{"formula": "NbWRuC3", "sg": "Cm", "xc": "PBEsol", "density of states within about 0.2 eV of the Fermi level [states/eV per atom]": 0.292, "shear modulus (Hill average) [GPa]": 222.4, "Young's modulus (Hill average) [GPa]": 551.7, "Drude plasma energy (mean over directions) [eV]": 3.086, "resistivity times mean free path, ρλ (mean over directions) [10⁻¹⁶ Ω m²]": 20.59, "Poisson's ratio (Hill average)": 0.240}
{"formula": "ScInN2", "sg": "R-3m", "xc": "PET-OMAD-S (machine-learned potential)", "shear modulus (Hill average) [GPa]": 102.8, "Young's modulus (Hill average) [GPa]": 258.6, "elastic constant C11 [GPa]": 353.4, "elastic constant C12 [GPa]": 110.0, "elastic constant C13 [GPa]": 87.64, "elastic constant C33 [GPa]": 328.9}
{"formula": "monoclinic MoW₃S₄O₄", "sg": "Pm", "case": "-3% uniaxial strain along [100], other dimensions held", "xc": "r2SCAN+D3(BJ)", "lowest optical phonon at the zone centre (negative if imaginary) [cm⁻¹]": 18.42}
{"formula": "KScCdF6", "sg": "P312", "xc": "mBEEF", "calculated smallest direct gap [eV]": 5.920}
{"formula": "NbCrN", "sg": "P4/nmm", "case": "+2% uniaxial strain along [001], other dimensions held", "xc": "r²SCAN", "lowest optical phonon at the zone centre (negative if imaginary) [cm⁻¹]": 138.4}
{"formula": "RuCu", "sg": "I41/amd", "xc": "PET-OMat-S (machine-learned potential)", "formation energy [eV/atom]": 0.24}
{"formula": "Ag2In2SeSTe2", "sg": "P1", "xc": "HSE06", "calculated smallest direct gap [eV]": 1.042}
{"formula": "monoclinic ordered Mo₀.₇₅W₀.₂₅O₃", "sg": "Cm", "case": "at 6 GPa", "xc": "PBEsol", "remark": "doubtful", "mean electronic relative permittivity": 6.174, "long-wavelength refractive index (mean over directions)": 2.485}
{"formula": "D0a Ni₃Nb", "case": "+0.8% biaxial strain in the (010) plane", "xc": "r2SCAN+SOC", "density of states within about 0.2 eV of the Fermi level [states/eV per atom]": 0.625, "energy relative to the unstrained cell [meV/atom]": 1.855, "mean in-plane stress, positive in tension [GPa]": 3.317}
{"formula": "tetragonal SnCd₂GeAs₄", "sg": "I4̄", "xc": "BEEF-vdW", "highest zone-centre vibration of the computed cell [cm⁻¹]": 232.4}
{"formula": "rhombohedral FeLu₂KSe₆", "sg": "R3̄", "xc": "PBEsol", "density of states within about 0.2 eV of the Fermi level [states/eV per atom]": 0.722, "spin polarisation near the Fermi level [%]": -40.19, "largest spin moment on one atom [μB]": 1.877}
{"formula": "ilmenite NiTiO3", "sg": "R-3", "xc": "AM05+U", "remark": "not the ground state", "calculated band gap [eV]": 3.04}
{"formula": "CuInBi", "sg": "P63mc", "case": "on the lattice of AuInBi", "xc": "HSE06", "remark": "without LO-TO splitting", "highest zone-center phonon [cm-1]": 122}
{"formula": "ZrGeO4", "sg": "Pmn21", "xc": "rigid-ion Morse (force field)", "lowest optical phonon at the zone centre (negative if imaginary) [cm⁻¹]": 95.36}
{"formula": "rhombohedral ordered HgSe₀.₄Te₀.₆", "sg": "R3m", "case": "+0.75% uniaxial strain along [1-100]", "xc": "LDA", "calculated band gap [eV]": 0.00}
{"formula": "Ag", "sg": "Fm-3m", "case": "+3% biaxial strain in the (111) plane", "xc": "SCC-DFTB (tight binding)", "volume [Å³/atom]": 19.7, "measured": "unstrained Ag (Fm-3m): volume = 16.87 Å³/atom (diffraction)"}